Computed values

Q: What does DFT (PBE) give for InSc2N3 (I4/mmm)?
A: The K0 is 183 GPa.

Q: What does MACE-MPA-0 (machine-learned potential) give for TaScGe4 (F222) (remark: without LO-TO splitting)?
A: The maximum zone-center phonon frequency (no LO-TO splitting) is 283 cm^-1.

Task: estimate the DFT (PBEsol) result for TiMnSb2 (P-3m1).
Answer: net magnetic moment μ 0.9 μB per atom

Task: estimate the PBEsol+D3(BJ) result for a (001) slab of high-temperature clinoenstatite (magnesium metasilicate) (C2/c) (9.9 Å slab).
Answer: electron affinity 3.4 eV

Task: estimate the DFT (PBE) result for the (0001) hexagonal tantalum disilicide surface (4.4 Å slab).
Answer: electronic DOS in a window of about ±0.2 eV centered on the Fermi energy 0.603 states/eV per atom

Task: estimate the r2SCAN meta-GGA result for ZnMgSiGeO6 (R3).
Answer: calculated widest DOS gap near the Fermi level EF 4.063 eV and calculated occupied-unoccupied gap 4.063 eV

Task: estimate the r2SCAN meta-GGA result for SnGeSi2O8 (C2).
Answer: enthalpy of formation -2.3 eV/atom

Q: What does r2SCAN+SOC give for Au_Ga in Al2GaSrSi (P-3m1) (on 1 of 8 sublattice sites) (remark: doubtful: it includes the strain energy of another functional's geometry)?
A: The substitution energy is -0.7 eV.

Q: What does DFT (PBEsol) give for a neutral F interstitial in wurtzite MgO (P63mc) (36-atom cell)?
A: The total spin magnetic moment of the cell is 0.929 μ_B and the largest local magnetic moment (spin contribution) is 0.085 μ_B.

Task: estimate the SevenNet-0 (machine-learned potential) result for Ga_Cd in AlInCdO4 (Imma) (on 1 of 4 sublattice sites).
Answer: substitution energy -0.6 eV

Task: estimate the r2SCAN meta-GGA result for the (110) AlCu2Ag2 surface (I4mm) (6.3 Å slab) (remark: doubtful: it includes the strain energy of another functional's geometry).
Answer: specific surface energy 1.2 J/m²

Task: estimate the PBE+rVV10L result for neutral V_Ta (site 4 of 4) in Ta4C3 (R3m) (in the carbon-rich limit, using a cell of 28 atoms) (remark: doubtful: it includes the strain energy of another functional's geometry).
Answer: defect formation enthalpy ΔHf 4.2 eV

Task: estimate the DFT (PBEsol) result for a 2D sheet of Sr3BaF4I4.
Answer: mean nearest-neighbour distance 2.798 Å, geometric thickness (center to center of the outermost atoms) 6.037 Å, cell parameter a 6.007 Å and mean interatomic distance between strontium and its 4 nearest neighbouring atoms 2.487 Å

Q: What does MACE-MPA-0 (machine-learned potential) give for Al4GaTl3 (R-3m)?
A: The G_VRH is 6.61 GPa, the E_Hill is 18.80 GPa, the elastic stiffness coefficient c11 is 54.53 GPa, the elastic stiffness coefficient c12 is 36.78 GPa, the elastic stiffness coefficient c13 is 34.65 GPa and the elastic stiffness coefficient c33 is 45.01 GPa.

Task: estimate the revPBE+D3(BJ) result for the (0001) surface of hcp Au (P63/mmc) (7.3 Å film).
Answer: electron work function 5.1 eV
As measured, Au (Fm-3m) has a work function of 5 eV.

Task: estimate the DFT (PBEsol) result for Si_Sb in In3PAsSb (Imm2) (on 1 of 5 sublattice sites).
Answer: calculated occupied-unoccupied gap 0.000 eV

Q: What does DFT (PBEsol) give for La substituting for Ti in Ti3AlC (Pm-3m) (1 in 24)?
A: The cell parameter a is 4.183 Å, the mean distance between the dopant and its 2 nearest neighbours is 2.331 Å and the ΔV/V (per-atom volumes) is 3.068 %.

Q: What does DFT (PBEsol) give for the (111) surface of antifluorite Li2Te (Fm-3m) (7.4 Å film)?
A: The ionization potential (IP) is 4.6 eV.

Q: What does DFT (PBE) give for Li8SO3 (Pm-3m)?
A: The calculated energy gap is 3.3 eV.

Q: What does DFT-LDA give for the (100) MoGeSi surface (Pmn21) (5.1 Å slab) (remark: doubtful: it includes the strain energy of another functional's geometry)?
A: The specific surface energy is 2.4 J/m².

Task: estimate the DFT (PBE) result for Ru9Hg3B2C (P-3m1).
Answer: ρ_calc 12.10 g/cc, mean nearest-neighbour distance 2.227 Å, cell parameter a 5.845 Å, unit cell dimension c 7.163 Å, mean interatomic distance between carbon and its 6 nearest neighbouring atoms 2.039 Å and mean interatomic distance between boron and its 6 nearest neighbouring atoms 2.081 Å

Task: estimate the DFT (PBEsol) result for neutral V_Ta in TiNbTaN3 (P3) (36-atom cell, chemical potentials of the pure elements).
Answer: defect formation enthalpy ΔHf 6.0 eV

Q: What does DFT (PBE) give for the (10-10) divanadium carbide surface (P-3m1) (12.4 Å slab)?
A: The electronic DOS in a window of about ±0.2 eV centered on the Fermi energy is 0.750 states/eV per atom.

Q: What does r2SCAN meta-GGA give for a 2D sheet of ScSbSTe2 (remark: doubtful)?
A: The electron affinity is 3.3 eV.

Task: estimate the SevenNet-l3i5+D3(BJ) (machine-learned potential) result for the (110) chalcopyrite silver aluminum sulfide surface (I-42d) (9.9 Å slab).
Answer: specific surface energy 0.7 J/m²

Q: What does vdW-DF give for the (100) Cd4MgSe2Te3 surface (I-4m2) (6.7 Å slab)?
A: The electron affinity is 3.6 eV.

Q: What does r2SCAN meta-GGA give for the (001) sodium thioantimonate surface (I-43m) (7.1 Å slab)?
A: The electron affinity is 4.0 eV.

Task: estimate the DFT (PBEsol) result for Ga substituting for Al in Ti2RuAl (P4/mmm) (12.5% Ga) (remark: doubtful: differences from other cells or methods may come from unequal k-meshes, smearings or other settings).
Answer: cell parameter a 4.217 Å and unit cell dimension c 3.321 Å

Task: estimate the PBE+D3(BJ) result for the (11-20) Zn3S2Se surface (P3m1) (7.7 Å slab).
Answer: electron affinity 3.6 eV

Task: estimate the r2SCAN+D3(BJ) result for a 2D sheet of β-indium monoselenide (P63/mmc) (thickness of 2 layers).
Answer: calculated smallest valence-to-conduction band gap at the same k-point 1.549 eV
Experiment gives InSe (P63/mmc) a band gap of 1.34 eV (as the energy of the lowest free exciton, at 17 K, by optical absorption, on a single crystal).

Task: estimate the BLYP result for the (100) SnSi3 surface (Pmn21) (H-passivated thin film, t = 4.0 Å).
Answer: electron affinity 2.7 eV

Q: What does DFT-LDA give for AlGaScN3 (I4mm) ((001) biaxial strain, ε∥ = -2%)?
A: The calculated widest DOS gap near the Fermi level EF is 0.646 eV and the calculated occupied-unoccupied gap is 0.646 eV.